Computed values

compound	symmetry	method	remark	result	lab value
Rb3CuO3	Cmcm	r2SCAN	the magnetic order is undecided	largest atomic moment 0.77 μB; magnetisation 0.00 T; lead of parallel spins over the best other order -1 meV per magnetic atom	-
YNaSe2	R-3m, #166	r²SCAN+rVV10	-	density 4.45 g/cm³; energy above competing phases -155 meV/atom; cohesive energy 4.71 eV/atom	-
Zr6Ni16Ge7	Fm-3m	r2SCAN	-	energy of formation -0.6 eV/atom	-
Cs2GeSi	C2/c, #15	HSE06	-	calculated band gap 1.9 eV	-
CrLa2OI6	P21/m, #11	r²SCAN+U	-	net moment 0.0 μB/atom	-
AgNO2	Imm2	optB86b-vdW	-	energy of formation -0.2 eV/atom	formation enthalpy = -45.08 kJ/mol (298.15 K, evaluated value quoted from National Bureau of Standards Technical Note 270)
BC5	P3m1	PBE	-	density 3.27 g/cm³; energy above competing phases 278 meV/atom; cohesive energy 7.34 eV/atom; states at Fermi level 0.13 per eV per atom	BC5 (cubic, diamond-like): density = 3.267 g/cm³
Zr2Fr5Br2F11	C2/m, #12	HSE06	-	calculated band gap 5.1 eV	-